compound  space group  system  theory  remark  calculated band gap [eV]  lab value
GaTe  -  freestanding sheet  HSE06 hybrid DFT  -  2.27  -
tetragonal HfZr2TiSe8  P-4m2  -  DFT (PBE)  doubtful: the gap is so narrow that the bands may be crossed or inverted  0.11  -
tetragonal Ba2HfZrO6  P4/mmm  -2.4% (110) biaxial strain  HSE06@PBE  -  5.06  -
orthorhombic KLaTi2O6  Pmm2  -  r2SCAN meta-GGA  -  2.39  -
tetragonal LiCdPO4  I-4  -  HSE06@PBE  -  4.82  -
tetragonal RbBr2Cl  P4/mmm  lattice parameters set to CsBr2Cl values  HSE06@PBE  doubtful: the step to a band edge, which was taken from another method's bands, may not hold here  2.87  -
tetragonal Pb3Cd3S2Se4  P4mm  +1.6% (110) biaxial strain  HSEsol  -  0.29  -
tetragonal CaNaO2  P4/mmm  -  PBE+D4  -  0.00  -
SiGe  P3m1  -0.75% biaxial strain in the (0001) plane  r2SCAN0  -  1.91  Si0.5Ge0.5 (alloy, amorphous): optical gap 1.43 eV (film, hydrogenated a-Si,Ge:H, about 50 at.% Ge, magnetron sputtered, Tauc plot)
rhombohedral ordered Sn0.125Ge0.125Si0.75  R3m  +3.6% (0001) biaxial strain  DFT-LDA  -  0.00  -
rutile GeO2  -  -  GW (G0W0@PBE)  -  3.63  band gap 4.68 eV (rutile, 10 K, optical absorption)
LiI  P63mc  -0.75% biaxial strain in the (0001) plane  HSE03  -  5.30  LiI (P63mc): optical gap 6.12 eV (film, exciton spectrum)
cubic TiW  Pm-3m  -  r2SCAN meta-GGA  -  0.00  -
monoclinic Sc3In3AlN7  Cm  -  PBE+rVV10L  -  1.32  -
monoclinic PtPdGeSi  P21/m  -0.5% (100) biaxial strain  DFT (PBE)  -  0.00  -
rhombohedral SnSi6C7  R3m  +1% (0001) biaxial strain  DFT-LDA  -  0.73  -
orthorhombic Na2NiAlF7  Imma  strained +3.6% in shear between [100] and [001]  HSE06 hybrid DFT  -  6.33  -
CdZn5SeTe5  P3m1  -  DFT-LDA  -  0.31  -
orthorhombic Pb2ZrTiO6  Amm2  uniaxially strained by +1% along [100]  r2SCAN meta-GGA  -  2.59  -
Sb2SSe2  P3m1  at 3 GPa  HSE06 hybrid DFT  -  0.44  Sb2SSe2 (alloy, Pnma): band gap 1.25 eV (nanostructure, optical absorption)
monoclinic MgHfSi2O7  C2  -  HSE06@PBE  -  6.64  -
wurtzite ZnS  P63mc  -  GW (G0W0@PBE)  -  3.45  band gap 3.91 eV (2H, 2 K, gap at Gamma)
cubic KTlCr2F6  Fm-3m  +3% (001) biaxial strain  AM05  -  0.00  -
inverse spinel MgIn2O4  Imma  -  HSE06@PBE  -  2.91  -